Calculated properties

sperrylite (platinum diarsenide) by BLYP → formation enthalpy -0.4 eV per atom [observed: formation enthalpy -175.7 kJ/mol (powder, 298 K, torsion effusion decomposition pressures)]
rhombohedral boron subphosphide (B6P) [R-3m, No. 166] by HSE06 → calculated VBM–CBM gap 3.3 eV [observed: band gap 3.3 eV (300 K, indirect)]
perovskite terbium scandate by r2SCAN0 (remark: 4f levels left out) → calculated VBM–CBM gap 7.5 eV [observed: TbScO3 (Pnma): optical gap 5.61 eV (extrapolated as a direct edge, at an unstated temperature, by spectroscopic ellipsometry, on a film)]
cubic MnV2O4 [Fd-3m, No. 227] by MS2 → volume 11 Å3/atom [observed: volume 11.04 Å³/atom (diffraction)]
orthorhombic Eu3Sb4S9 [Pnma, No. 62] by BLYP (remark: it relaxed far from the starting structure) → formation enthalpy -1.0 eV per atom
B20 iron germanide by r2SCAN+D4 → vL 5.29 km s⁻¹, transverse elastic wave velocity 3.11 km s⁻¹, θ_Debye 439 K [observed: Debye temperature 390 K (cubic B20, single crystal, calorimetric, low-temperature specific heat)]
Ti3O5(OH)2 [C2/m] by r2SCAN → volume 12 Å3/atom [observed: volume 11.31 Å³/atom (300 K, diffraction)]
V5Ge3 [I4/mcm] by r2SCAN+D4 → spin moment per V atom 0.98 μ_B